DFT results

Q: What does r²SCAN give for V₂WMo₂ (space group R3̄m)?
A: The mean atomic volume is 14.7 A^3/atom.

As measured, LaYS3 (P21/m) has a band gap of 2.0 eV (at an unstated temperature).
Q: What does HSE06 give for lanthanum yttrium sulfide (LaYS₃) (space group Pnma)?
A: The calculated band gap is 1.62 eV.

Task: estimate the r²SCAN+U result for Cu₂NiTeO₆ (space group I2₁2₁2₁).
Answer: valence-band effective DOS at room temperature 2.9e+20 cm^-3, splitting between the top valence band and the next same-spin band 0.00 eV and energy distance to the opposite-spin VBM 0.08 eV

Q: What does r²SCAN give for BaLaAg₃ (space group Cmcm)?
A: The mean Bader basin volume V_Bader of Ba is 28.1 Å³, the mean Bader basin volume V_Bader of La is 28.4 Å³ and the mean Bader basin volume V_Bader of Ag is 29.9 Å³.

Task: estimate the r²SCAN result for BaRuV₂O₈ (space group P3̄).
Answer: electron effective mass for density of states calculations 7.4 m_0, effective conduction band density of states (300 K) 5.1e+20 cm^-3, energy difference from the first conduction band to the next with the same spin 0.07 eV, hole eff. mass 13 m_0, hole density-of-states effective mass 13 m_0 and valence-band effective DOS at room temperature 1.2e+21 cm^-3

Q: What does r²SCAN give for chalcopyrite magnesium silicon arsenide (space group I4̄2d)?
A: The ab-plane effective electron mass is 0.34 m_0 and the c-axis electron effective mass is 0.41 m_0.

Q: What does r²SCAN give for Ti₅TaPt₂ (space group P4̄m2)?
A: The first-neighbor distance r(Ti–Ta) is 2.52 Å, the closest Ti–Ti contact distance is 2.53 Å and the first-neighbor distance r(Ti–Pt) is 2.81 Å.

Task: estimate the r²SCAN result for Y₂IrAl₄Ge₂ (space group I4/mmm).
Answer: perceptual lightness L* 71, a* (CIELAB colour) 1, b* value -3 and metric chroma C*_ab 3

Task: estimate the HSE06 result for C₁₀H₃Br₂Cl₂IN₂ (space group P1).
Answer: calculated band gap 4.07 eV

Q: What does r²SCAN+U give for BiMn2O2(AsO4) (space group Pnma)?
A: The average electron effective mass is 0.97 m_0.

Q: What does r²SCAN give for NaInGe₂O₆ pyroxene?
A: The energy separation between the two highest valence bands is 0.08 eV.

Task: estimate the r²SCAN shifted to the HSE06 gap result for Sr₂CuO₂F (space group R3̄m).
Answer: n(E ⊥ c) at 589 nm 1.85 and refractive index for 589 nm light polarised parallel to the c-axis 1.76

Task: estimate the r²SCAN result for Sc₆Zn₅In (space group Immm).
Answer: interband ε_2 averaged over 800–2500 nm 14

Q: What does r²SCAN give for La₈MgCu₂ (space group C2/m)?
A: The ρ × λ (worst axis) is 26.5 ×10⁻¹⁶ Ω m².

Task: estimate the HSE06 result for PdPtSb₄ (space group P2₁/c).
Answer: calculated band gap 0.00 eV

Task: estimate the r²SCAN result for KLuBeF6 (space group P21/m).
Answer: per-atom electron population of the occupied F(2p) states 5.6 and barycentre of the filled part of the F 2p band referenced to the valence band edge E_v -2.03 eV